Computed values

At the r²SCAN level, LiAuH2 in R-3m shows a computed smallest valence-to-conduction band gap at the same k-point of 0.920 eV.
At the HSE level, CsNa2RhCl6 in R-3 (in the CsAg2RhCl6 lattice) shows a computed smallest valence-to-conduction band gap at the same k-point of 3.781 eV.
At the optPBE-vdW level, TeSe2 in C2 (uniaxial [010] strain of +1.6%) (remark: doubtful: it relaxed to a cell whose proportions differ from the given one's by over 8%) shows a computed smallest valence-to-conduction band gap at the same k-point of 0.581 eV.
At the HSE level, Hf2N2O in I4/mmm shows a computed smallest valence-to-conduction band gap at the same k-point of 2.915 eV.
At the HSE level, K3ClI2 in P-3m1 shows a computed smallest valence-to-conduction band gap at the same k-point of 4.813 eV.
According to r²SCAN, GaAl2BN4 in I-4 (at 3 GPa) has a computed smallest valence-to-conduction band gap at the same k-point of 3.685 eV.
At the HSE06+D3 level, LaFBr2 in P63/mmc shows a computed smallest valence-to-conduction band gap at the same k-point of 5.095 eV.
At the HISS+SOC level, GaAl4N2P3 in I-4m2 (biaxially strained by -0.8% in the (001) plane) shows a computed smallest valence-to-conduction band gap at the same k-point of 0.866 eV, a strain energy per atom of 1.147 meV/atom and an average of the two in-plane principal stresses (tension taken as positive) of -1.511 GPa.
According to HSEsol, β-V2O5 in P21/m has a computed smallest valence-to-conduction band gap at the same k-point of 3.156 eV. Experimentally, V2O5 (Pmmn) has a smallest direct gap of 2.3 eV (powder, diffuse reflectance).
At the HSE level, BaNiF6 in R-3m (+2% uniaxial strain along [1-100], other dimensions held) shows a computed smallest valence-to-conduction band gap at the same k-point of 3.900 eV.
At the PBEsol+D3(BJ)+U level, CuGaSeTe in I212121 (biaxially strained by +2.4% in the (100) plane) shows a computed smallest valence-to-conduction band gap at the same k-point of 0.374 eV. Experiment gives CuGaSeTe (I-42d) a band gap of 1.5 eV (film, optical transmittance and reflectance).
At the GW (G0W0 from HSE06) level, K5AuBr4 in C2/m shows a computed smallest valence-to-conduction band gap at the same k-point of 5.983 eV.
At the r²SCANh level, Sc2Te3 in P-3m1 shows a computed smallest valence-to-conduction band gap at the same k-point of 1.948 eV.
At the DFT-LDA level, B4PBiSb2 in R3m shows a computed smallest valence-to-conduction band gap at the same k-point of 0.342 eV.
According to ωB97X, Mg2Cd2HgTe5 in Imm2 (remark: doubtful: the k-mesh, or the interpolation on it, may be too coarse) has a computed smallest valence-to-conduction band gap at the same k-point of 6.209 eV.
According to r²SCAN, Sr5BaO6 in C2/m has a computed smallest valence-to-conduction band gap at the same k-point of 3.450 eV.